Formula; Symmetry; System; Method; Remark; Result; experimental value
tetragonal CuIn5Sr; I-4m2, no. 119; -; r2SCAN; -; "crystal density 6.70 g/cc; decomposition energy (negative if stable) 37 meV atom⁻¹; E_coh per atom 2.80 eV per atom; total DOS at the Fermi energy 0.25 per eV per atom"; -
monoclinic Al5Be4In4LiN20Si6; Pc, no. 7; -; HSE06; -; formation energy from the elements -1.0 eV per atom; -
rhombohedral ordered Mg0.8Hg0.2O; R-3m, no. 166; -; PET-MAD, harmonic, on a structure that the potential relaxed and DFT didn't; -; "lowest Γ-point optical phonon frequency from a machine-learned potential (negative if imaginary) 81 cm^-1; MLIP highest zone-center phonon frequency without the non-analytical correction 783 cm^-1; MLIP-predicted frequency of the softest cell-doubling mode (negative for an unstable mode) -16 cm^-1; upper limit of the phonon spectrum predicted by an ML potential 801 cm^-1"; -
trigonal CoGaSe3; P3m1, no. 156; -; r2SCAN+rVV10; -; formation energy from the elements -0.4 eV per atom; -
ZrNH; P-62m; -; r2SCAN; -; bulk modulus 238 GPa; -
monoclinic Bi3GaSe6; P21/m, no. 11; -; r2SCAN+rVV10; -; cell volume per atom 28 A^3/atom; -
Ba3NiPd5; Imm2; -; PBEsol; -; formation energy from the elements -0.5 eV per atom; -
triclinic PSe3Y; P-1, no. 2; -; r2SCAN+rVV10; -; formation energy from the elements -1.1 eV per atom; -
tetragonal GeHf2O2; I4/mmm, no. 139; -; r2SCAN; -; "crystal density 10.73 g/cc; decomposition energy (negative if stable) 194 meV atom⁻¹; E_coh per atom 6.82 eV per atom; total DOS at the Fermi energy 0.29 per eV per atom"; -
triclinic CrFeLaMnN4; P1, no. 1; -; r2SCAN; -; "crystal density 5.87 g/cc; decomposition energy (negative if stable) 80 meV atom⁻¹; E_coh per atom 5.10 eV per atom; total DOS at the Fermi energy 0.11 per eV per atom"; -
GaSbS3; Pnma; -; optB86b-vdW; -; computed band-gap energy 1.3 eV; -
trigonal Ni5P4; P3m1, no. 156; -; r2SCAN; the crystal is unstable; negative of the reaction energy (−ΔE_r) with solid S 0.66 eV per S atom; -
tetragonal ordered MgTe0.8S0.2; I-4, no. 82; -; HSE06; -; "computed minimum direct band gap 3.30 eV; computed band gap including spin-orbit coupling 3.05 eV"; -
tetragonal LuMn4Si2; P42/mnm, no. 136; -; r2SCAN; -; "elastic shear modulus 63 GPa; elastic modulus (E) 148 GPa"; -
orthorhombic NiO5Sc2; Pbcn, no. 60; -; r2SCAN+U; -; "crystal density 4.67 g/cc; decomposition energy (negative if stable) 122 meV atom⁻¹"; -
NiCoMnMo4B7N7Se2S6Cl6; P-3; -; r2SCAN+rVV10; -; bulk modulus 61 GPa; -
tetragonal Be2CN2O; P-4m2, no. 115; -; derived from r2SCAN and from AFQMC on cohesion (with the RPA's size correction); -; E_coh/V (AFQMC) 0.695 eV/Å³; -
monoclinic AlCu2Mn2Zn; C2/m, no. 12; -; r2SCAN; -; "elastic shear modulus 77 GPa; elastic modulus (E) 188 GPa"; -
tetragonal CCrMoTa; P4/nmm, no. 129; -; r2SCAN; -; "crystal density 10.90 g/cc; decomposition energy (negative if stable) 31 meV atom⁻¹; E_coh per atom 6.49 eV per atom; total DOS at the Fermi energy 0.30 per eV per atom"; -
monoclinic NdOsTe4Tm4; Cm, no. 8; -; r2SCAN+rVV10; "4f moments left out; the magnetic order is undecided"; "maximum local magnetic moment 0.05 Bohr magnetons; magnetisation μ_0M 0.04 T; magnitude of the spin polarisation P at the Fermi energy 8 %"; -
orthorhombic Al2B4CrMn3; Pmm2, no. 25; -; PBEsol; -; formation energy from the elements -0.5 eV per atom; -
tetragonal CrTaTi; P4122, no. 91; -; r2SCAN; -; formation energy from the elements 0.1 eV per atom; -
monoclinic HfN5NiY3; C2/m, no. 12; -; r2SCAN; -; cell volume per atom 13 A^3/atom; -
Ti3BO; Cmcm; (023) surface; r2SCAN; -; WF 4.1 eV; -
monoclinic Al8W3; C2/m, no. 12; start: HSE06; G₀W₀@HSE06 with spin-orbit coupling; -; "G0W0 class margin 0.40 eV; E_inv (G0W0, negative for inverted bands) -0.42 eV; lasting inversion energy from one-shot GW -0.40 eV"; -
cubic Sc2Se4Zn; Fd-3m, no. 227; -; G0W0 with spin-orbit coupling; -; computed band-gap energy 1.4 eV; band gap = 1.35 eV (powder, diffuse reflectance)
tetragonal Al15Cu4GaLa5; I4, no. 79; -; r2SCAN; -; "crystal density 4.78 g/cc; decomposition energy (negative if stable) -13 meV atom⁻¹; E_coh per atom 4.20 eV per atom; total DOS at the Fermi energy 0.19 per eV per atom"; -
ScNi5; P6/mmm; (11-22) surface; r2SCAN; -; WF 4.2 eV; -
orthorhombic Ag2MgO2; Aem2, no. 39; -; r2SCAN; -; "crystal density 6.62 g/cc; E_coh per atom 3.87 eV per atom; total DOS at the Fermi energy 0.07 per eV per atom"; -
triclinic LiGa(CO3)2·10H2O; P-1, no. 2; -; HSE06; -; computed band-gap energy 6.6 eV; -
triclinic CoGeMo2Se6; P1, no. 1; -; r2SCAN+rVV10; -; cell volume per atom 21 A^3/atom; -
monoclinic ZnCO3·5H2O; P21/c, no. 14; -; HSE06; -; computed band-gap energy 6.3 eV; -